Simulation summary

Task: estimate the PET-OMat-S (machine-learned potential) result for Ba2CoB6O12 (R-3).
Answer: V/N 12.0 Å³/atom
Measurements on it find a volume of 11.51 Å³/atom (diffraction).